{"compound": "TiTa2NbN4", "space_group": "P2/m, No. 10", "method": "MACE-MPA-0 (machine-learned potential)", "compression modulus [GPa]": 298}
{"compound": "Pt", "method": "CHGNet 0.3.0 (machine-learned potential)", "compression modulus [GPa]": 237, "lab value": "bulk modulus = 274.1 GPa (single crystal, 300 K, inelastic X-ray scattering)"}
{"compound": "O'3-NaNiO2", "method": "GGA-PBE", "compression modulus [GPa]": 108, "lab value": "bulk modulus = 119.6 GPa (monoclinic Jahn-Teller distorted layered, 290 K, high-pressure neutron powder diffraction)"}
{"compound": "WC-type NbN", "method": "GGA-PBEsol", "compression modulus [GPa]": 338, "lab value": "NbN (hexagonal epsilon-NbN, P63/mmc): bulk modulus = 373.3 GPa (ceramic, 300 K, ultrasonic interferometry)"}
{"compound": "AuScO2", "space_group": "R-3m, No. 166", "method": "PET-OMat-S (machine-learned potential)", "compression modulus [GPa]": 127}
{"compound": "ZrSiC2", "space_group": "P6_3mc, No. 186", "method": "PET-MAD-S 1.6+D3(BJ) (machine-learned potential)", "compression modulus [GPa]": 161}
{"compound": "In2ScAlO6", "space_group": "P-6m2, No. 187", "method": "GGA-PBEsol", "compression modulus [GPa]": 179}
{"compound": "beta-GaSe", "method": "PBE+D3(BJ)", "compression modulus [GPa]": 32, "lab value": "GaSe (P-6m2): bulk modulus = 35.5 GPa (synchrotron X-ray diffraction in a diamond anvil cell)"}
{"compound": "CsLiTa2O6", "space_group": "Fm-3m, No. 225", "method": "GGA-PBEsol", "compression modulus [GPa]": 201}
{"compound": "PtCd2", "space_group": "Fm-3m", "system": "on the lattice of PtGa2", "method": "MACE-MPA-0 (machine-learned potential)", "compression modulus [GPa]": 252}
{"compound": "α-Sn", "space_group": "Fd-3m", "method": "r2SCAN meta-GGA", "compression modulus [GPa]": 44, "lab value": "bulk modulus = 42.5 GPa (semiconducting form)"}
{"compound": "hexagonal ZnS", "method": "GGA-PBEsol", "compression modulus [GPa]": 78, "lab value": "bulk modulus = 76 GPa (single crystal)"}
{"compound": "CdMg3S2Se2", "space_group": "P3m1, No. 156", "system": "8 GPa", "method": "RPBE", "compression modulus [GPa]": 76}
{"compound": "TaAs", "space_group": "I41md", "method": "PET-OMat-S (machine-learned potential)", "compression modulus [GPa]": 175}
{"compound": "GaBAsSb", "space_group": "P3m1, No. 156", "method": "SevenNet-l3i5 (machine-learned potential)", "remark": "doubtful: the cell is unstable against strain in DFT", "compression modulus [GPa]": 60}
{"compound": "CdHgS2", "space_group": "Pmn2_1, No. 31", "method": "GGA-PBE", "compression modulus [GPa]": 52}